Calculated properties

Calculations on a (112̄0)-oriented surface of wurtzite gallium phosphide (space group P6₃mc, #186) (7.6 Å film) with DFT-LDA yield a calculated band gap of 1.61 eV. As measured, GaP (P63mc) has a band gap of 2.19 eV (nanostructure, film, 10 K, photoluminescence excitation).
Calculations on α-lithium aluminum oxide (space group R3̄m, #166) with r2SCAN+D3(BJ)-ATM yield a bulk modulus of 160 GPa.